Simulation summary

| compound | space group | system | functional | remark | theoretical energy gap [eV] | experiment |
|---|---|---|---|---|---|---|
| CsCl-type thallium(I) bromide | Pm-3m, #221 | - | PBE | - | 1.99 | band gap = 2.68 eV (CsCl type, indirect) |
| Na2WO4 | Fd-3m | - | PBE0 | - | 7.45 | - |
| CsCu2I3 | Cmcm, #63 | - | SCAN | - | 2.30 | - |
| Ce6Si4S17 | P-1 | - | LDA | - | 0.00 | band gap = 2.56 eV (triclinic) |
| alpha-strontium metatantalate | - | - | HSE06+D3 | - | 4.95 | band gap = 4.4 eV (powder, diffuse-reflection absorption spectroscopy) |
| strontium bismuth niobate | Cmc2_1, #36 | - | r2SCAN+rVV10 | - | 2.76 | band gap = 3.43 eV (orthorhombic) |
| alpha-bismuth ferrite | - | - | HSE06, corrected for spin-orbit coupling | - | 3.50 | - |
| hexaindium heptasulfide | P2_1/m, #11 | on the r2SCAN structure | HSE06 with spin-orbit coupling | - | 0.81 | band gap = 0.64 eV (single crystal, electrical conductivity and Hall coefficient against temperature) |
| lawrencite (ferrous chloride) | - | - | r2SCAN0 | - | 4.93 | - |
| Pb2Nb2O3(SeO3)4 | C2/c, #15 | on the r2SCAN structure | DD-r2SCANH with spin-orbit coupling | - | 4.71 | Pb2Nb2O3(SeO3)4 (monoclinic): band gap = 3.15 eV |
| sodium metaborate | R-3c, #167 | - | B3LYP | - | 6.14 | - |
| TlInP2Se6 | P-1, #2 | on the r2SCAN+rVV10 structure | HSE06 | it relaxed far from the starting structure | 2.18 | - |
| tetragonal calcium tungstate | - | on the r2SCAN structure | HSE06 with spin-orbit coupling | - | 5.67 | - |
| cobalt(II) titanate | R-3, #148 | - | LDA | - | 0.00 | band gap = 2.2 eV |
| iron pyroborate | P-1, #2 | on the r2SCAN+U structure | PBE0 | - | 4.28 | band gap = 3.6 eV (absorption edge from diffuse reflectance) |
| marcasite-type ruthenium diphosphide | - | - | r2SCAN | - | 0.62 | optical gap = 0.8 eV (single crystal, 298 K, contains 0.85 wt% Sn from flux, optical absorption edge) |